Simulation summary

Formula & Symmetry & Case & measured & Functional & Remark & Intrinsic resistivity at 300 K [μΩ-cm] \\
\hline
AlB2-type titanium diboride & - & +1% biaxial strain in the (0001) plane & unstrained TiB2 (P6/mmm): resistivity = 9 μΩ cm (298 K, probably sintered sample) & GGA-PBEsol & - & 7 \\
CsCl-type MgRh & Pm$\bar{3}$m & - & - & GGA-PBEsol & doubtful & 5 \\
rock salt scandium monosulfide & Fm$\bar{3}$m & - & resistivity = 20 μΩ cm (300 K) & r²SCAN & doubtful & 34 \\
LaCo$_2$B$_2$ & I4/mmm & - & resistivity = 70 μΩ cm (polycrystal, 300 K, DC four-probe) & GGA-PBEsol & - & 21 \\
ZrTaC$_2$ & P4/mmm & 1 + 1 superlattice & - & GGA-PBEsol & doubtful & 17 \\
AlB2-type magnesium diboride & - & - & resistivity = 14.4 μΩ cm (polycrystal, 300 K, fully dense, minor MgO, four-probe) & GGA-PBEsol & doubtful & 6 \\
hexagonal close-packed sodium & - & - & Na (Im-3m): resistivity = 4.3 μΩ cm (273 K) & r²SCAN & - & 3 \\
PdTe2 & P-3m1 & +2.4% biaxial strain in the (0001) plane & unstrained PdTe2 (CdI2 type, P-3m1): resistivity = 60 μΩ cm (ceramic, 300 K, electrical resistivity) & r²SCAN & - & 27 \\
AlB2-type ZrB2 & P6/mmm & +1% biaxial strain in the (10-10) plane & unstrained ZrB2 (AlB2-type hexagonal, P6/mmm): resistivity = 10 μΩ cm (ceramic, 300 K, four-probe ac resistivity) & r²SCAN & - & 6 \\
B1 lanthanum monosulfide & - & +3% biaxial strain in the (001) plane & unstrained LaS (Fm-3m): resistivity = 25 μΩ cm (295 K) & r²SCAN & - & 22 \\
titanium nitride & - & at 3 GPa & TiN (fcc, Fm-3m) at ambient pressure: resistivity = 21.7 μΩ cm (293 K) & r²SCAN & - & 16 \\
Mo3Ag & Cmmm & - & - & GGA-PBEsol & - & 13 \\
ordered Mo$_{0.5}$W$_{0.5}$C & Pmm2 & 1 + 1 superlattice & - & r²SCAN & - & 11 \\
cubic rhenium trioxide & - & +1.2% biaxial strain in the (001) plane & unstrained ReO3 (Pm-3m): resistivity = 6.95 μΩ cm (300 K) & GGA-PBEsol & doubtful & 5 \\
aluminum & - & -1% biaxial strain in the (110) plane & unstrained Al (fcc, Fm-3m): resistivity = 2.67 μΩ cm & r²SCAN & doubtful: the k-mesh, or the interpolation on it, may be too coarse & 2 \\
In & I4/mmm & +3% uniaxial strain along [100] & unstrained In (face-centred tetragonal, I4/mmm): resistivity = 8.8 μΩ cm & GGA-PBEsol & doubtful & 8 \\